| Crystal | Symmetry | Theory | Result | observed |
|---|---|---|---|---|
| C15 Zn2Hf | Fd-3m | r2SCAN+D4 | enthalpy of formation -0.28 eV atom⁻¹ | - |
| Pb3(B3O7)(NO3) | Pnma | DFT (r2SCAN) | enthalpy of formation -1.73 eV atom⁻¹ | - |
| BiPbO2Cl | Cmcm | hybrid DFT (HSE06) | atomic volume 19.8 Å^3/atom | volume 19.49 Å³/atom (diffraction) |
| sulvanite NbCu3Se4 | - | hybrid DFT (HSE06) | enthalpy of formation -0.67 eV atom⁻¹ | - |
| BaH2 | Pnma | revPBE+D3 | enthalpy of formation -0.57 eV atom⁻¹ | formation enthalpy -41 kcal/mol (298 K) |
| orthorhombic Ca2Ge | - | optB86b-vdW | calculated E_gap 0.27 eV | - |
| orthorhombic I | Cmce | vdW-DF3-opt2 | a-axis lattice constant 7.259 Å; lattice parameter b 4.497 Å; unit-cell parameter c 9.665 Å | a = 7.265, c = 9.791 Å (on the paper's own axes) |
| SrO2 | I4/mmm | LAK | calculated E_gap 3.62 eV | - |
| NiLa3 | Pnma | r2SCANh | enthalpy of formation -0.19 eV atom⁻¹ | formation enthalpy -52.1 kJ/mol |
| BeTe | F-43m | OFR2 | atomic volume 22.4 Å^3/atom | - |
| PdK2Se10 | Pbam | BEEF-vdW | calculated E_gap 0.93 eV | - |
| Cs2CdGe3Se8 | P212121 | HSEsol | a-axis lattice constant 7.716 Å; lattice parameter b 12.997 Å; unit-cell parameter c 17.716 Å | a = 7.705, b = 12.682, c = 17.821 Å (293 K, diffraction, on the paper's own axes) |